First-principles data

Na3BrI2 (P-3m1); DFT (PBE); static dielectric constant: 7.9
GeSiN2O (P21), +1.5% biaxial strain in the (010) plane, other dimensions held; DFT (PBEsol); calculated bandgap energy: 3.54 eV
CaPbTi2O5S (Amm2); DFT (PBE); lattice constant a: 3.634 Å; b: 8.673 Å; cell length c: 9.611 Å; density ρ: 4.989 g/cm3; avg. NN distance r_NN: 2.030 Å
lanthanum iron boride (LaFe4B4) (P42/n); DFT (PBE); V/N: 10.7 Å^3/atom
1T-tungsten(IV) telluride; DFT-LDA; DOS near E_F (about ±0.2 eV): 0.391 states/eV per atom; ⟨v_F⟩: 3.535 10⁵ m/s
ordered Ge0.25Si0.75O2 (C2), biaxially strained by -2% in the (001) plane; PBE+D3(BJ); hole effective mass (harmonic mean over directions): 2.485 m_e
potassium magnesium zirconium oxide (K2MgZrO4) (F-43m); MACE-MPA-0 (machine-learned potential); lowest Γ-point phonon frequency excluding acoustic modes (imaginary reported as negative): -161.1 cm-1
ruthenium tetraoxide (RuO4) (C2/c), uniaxially strained by +1.6% along [001]; HSE06@PBE; calculated lowest direct band-gap energy E_dir: 3.800 eV
ordered GeS0.5Se0.5, atomically thin sheet; LAK; calculated bandgap energy: 1.37 eV
hafnium(IV) sulfide (HfS2), atomically thin sheet, +4% uniaxial strain along the shortest lattice vector; DFT (PBE); calculated lowest direct band-gap energy E_dir: 1.836 eV
fluorite-type LuH2 (Fm-3m), -3% biaxial strain in the (001) plane; r2SCAN meta-GGA (remark: doubtful); lowest Γ-point phonon frequency excluding acoustic modes (imaginary reported as negative): 990.0 cm-1
indium aluminum nitride (In2AlN3) (P3m1); DFT (PBE); V/N: 14.2 Å^3/atom
hexagonal niobium diboride; r2SCAN meta-GGA; Θ_D (elastic): 870.0 K [measured: Debye temperature 701 K]
BaCaTi2O6 (Amm2), -1% biaxial strain in the (001) plane; DFT (PBE); V/N: 12.5 Å^3/atom
trigonal GST225, uniaxial strain ∥ [1-100]: +1%, transverse dimensions constant; PBE0@PBE; calculated bandgap energy: 0.99 eV [measured: unstrained Ge2Sb2Te5 (hexagonal, P-3m1): optical gap 0.5 eV]
CuAlTi2O6 (R3), -2.25% biaxial strain in the (0001) plane; GW (G₀W₀@PBEsol); calculated bandgap energy: 1.91 eV
magnesium zirconium tin oxide (Mg4ZrSnO8) (F-43m); r2SCAN meta-GGA; electron band mass: 0.36 m_e
ordered AlP0.25As0.75 (P-43m), uniaxially strained by -2% along [001]; HSE06@PBE; calculated lowest direct band-gap energy E_dir: 1.848 eV
lead titanium tin oxide (Pb2TiSnO6) (Fm-3m); LAK; electron band mass: 0.31 m_e
α-quartz germanium oxide, biaxially strained by +3% in the (0001) plane; DFT (PBEsol); lowest Γ-point phonon frequency excluding acoustic modes (imaginary reported as negative): 102.7 cm-1; average ε_∞: 3.091; isotropically averaged refractive index n(λ → ∞): 1.758; double refraction (n_e − n_o): 0.015 [measured: unstrained GeO2 (P42/mnm): electronic permittivity 4.4 (along c); unstrained GeO2 (hexagonal, P3121): size of the birefringence 0.04; unstrained GeO2 (quartz, P3121): refractive index 1.735]
ZrSiO4 (Cmmm); DFT (PBEsol); Θ_D (elastic): 773.9 K [measured: ZrSiO4 (zircon, metamict): Debye temperature 607.5 K (single crystal, 298 K, from elastic constants, metamict (radiation-damaged), another sample, Hill average, ultrasonic pulse)]
Hf6CN3 (Pm), +1.5% biaxial strain in the (100) plane, other dimensions held; PET-OMAD-S (machine-learned potential); E_strain: 8.858 meV per atom; mean biaxial stress (tension positive): 6.585 GPa
cubic Laves phase HfZn2; DFT (PBEsol); DOS near E_F (about ±0.2 eV): 1.115 states/eV per atom; modulus of rigidity (Hill average): 65.32 GPa; polycrystalline Young's modulus (Hill): 166.8 GPa; single-crystal elastic constant C11: 210.3 GPa; single-crystal elastic constant C44: 66.06 GPa; v_t (polycrystal): 2.453 km/s
ordered In0.75Ga0.25Se (P3m1), uniaxially strained by -1.5% along [1-100]; MACE-MPA-0+D3(BJ) (machine-learned potential); V/N: 28.7 Å^3/atom
AlGa2N2As (I-4m2); DFT (PBE); ΔH_f: -0.44 eV atom⁻¹
yttrium scandium gallium nitride (Y2ScGaN4) (R3m); MACE-MPA-0 (machine-learned potential); lowest Γ-point phonon frequency excluding acoustic modes (imaginary reported as negative): 69.04 cm-1
SnBiSbTe4 (R3m); rVV10 (remark: without LO-TO splitting); highest phonon wavenumber at q = 0 (without LO–TO splitting): 148 cm-1
TiVO4 (I-4m2); AM05; DOS near E_F (about ±0.2 eV): 0.547 states/eV per atom; DOS spin polarization near E_F: 91.28 %; largest local magnetic moment (spin contribution): 0.933 μB
ordered ZnSe0.5S0.5 (P-4m2), biaxially strained by +2% in the (001) plane; SCAN (remark: doubtful; without LO-TO splitting); highest phonon wavenumber at q = 0 (without LO–TO splitting): 277 cm-1
lead zinc hydride (Pb2ZnH6) (I4/mmm); DFT (PBE); calculated bandgap energy: 0.00 eV
Sn2SiGeSe8, atomically thin sheet, ε_biax = +1.2% in plane; DFT (PBE); ionization energy: 5.86 eV
TiSnSe2S2, atomically thin sheet; DFT (PBEsol); DOS near E_F (about ±0.2 eV): 0.221 states/eV per atom